Simulation summary

## ilmenite-type MnNiO$_3$, +3% [1-100] uniaxial strain
DFT-r2SCAN results
remark: not the ground state
largest spin moment on one atom: 3.044 μB
observed: unstrained MnNiO3 (R-3): ordered moment = 2.2 μB (for Mn, neutron diffraction)

## Cr$_2$I$_2$ClBr$_3$, sheet
PBEsol+U results
largest spin moment on one atom: 3.199 μB

## Na$_3$LiFe$_4$O$_8$ (C2/m, no. 12)
DFT-r2SCAN results
largest spin moment on one atom: 4.100 μB

## BiMnCo2O6 (Cmcm)
PBE+U results
largest spin moment on one atom: 2.720 μB

## Mn$_3$SO$_6$ (R3, no. 146)
DFT-PBEsol results
largest spin moment on one atom: 4.376 μB

## MgCoO$_2$ (P3m1, no. 156)
DFT (LDA) results
remark: not the ground state
largest spin moment on one atom: 2.344 μB

## CoO (I-4m2, no. 119)
DFT (LDA) results
largest spin moment on one atom: 1.905 μB
observed: CoO (rock salt, Fm-3m): ordered moment = 3.7 μB (for Co)

## MnGa$_4$ (Im-3m, no. 229)
DFT (LDA) results
largest spin moment on one atom: 0.719 μB
observed: ordered moment = 0.8 μB (cubic PtHg4 type, for Mn, 1.5 K, neutron powder diffraction)